Crystal; Symmetry; System; Method; Result; experimental value
Na2CdTiO4; I-4; (100) surface, 7.6 Å film; HSE06 hybrid DFT; computed direct band gap 3.695 eV; -
K2NaI3; Immm; (100) surface, 7.2 Å film; HSE06 hybrid DFT; computed direct band gap 3.973 eV; -
ScSb3Se4Te2; Pm; sheet, 1 layer; HSE06+D3; computed direct band gap 1.615 eV; -
MgPbS3Sn (11-20); P3m1; 9.9 Å film; HSE06 hybrid DFT; computed direct band gap 1.147 eV; -
Ga2Se3; C2/m; -; HSE06+D3(BJ); "computed direct band gap 2.046 eV; hole effective mass (harmonic mean over directions) 0.554 m_0"; Ga2Se3 (α, sphalerite, F-43m): smallest direct gap = 2.1 eV
ordered Hg0.5Zn0.5O (11-20); R-3m; 8.0 Å film; r2SCAN meta-GGA; computed direct band gap 1.464 eV; -
AlIn3N3P (11-20); P3m1; 3.5 Å film; HSE12; computed direct band gap 2.819 eV; -
CsNaS2Zn (100); C2/c; 10.0 Å film; SCAN; computed direct band gap 2.136 eV; -
Cs2GeF2Cl4; I4/mmm; (100) surface, 3.5 Å film; HSEsol+SOC; computed direct band gap 5.055 eV; -
FrNa2AsS4; I-42m; -; GGA-PBEsol; computed direct band gap 2.035 eV; -
ordered Sn0.5Ge0.25Si0.25 (010); Pm; 10.6 Å film, hydrogen-capped; r2SCAN meta-GGA; computed direct band gap 1.256 eV; -
AsGa4NP2 (010); Cm; 5.6 Å film; HSE06 hybrid DFT; computed direct band gap 1.361 eV; -
orthorhombic BaCu2S2 (001); -; 10.2 Å film; r2SCAN meta-GGA; computed direct band gap 0.830 eV; bulk BaCu2S2 (α, Pnma): band gap = 2.3 eV
Ag2HgI4; I-42m; (101) surface, 17.0 Å film; GAM; computed direct band gap 1.697 eV; Ag2HgI4 (I-4): band gap = 2.45 eV (nanostructure, diffuse reflectance)
CdGaNO (110); Pca2_1; 8.9 Å film; HISS; computed direct band gap 2.485 eV; -
AgAsBaTe3 (110); P2_1/m; 7.8 Å film; TM; computed direct band gap 0.957 eV; -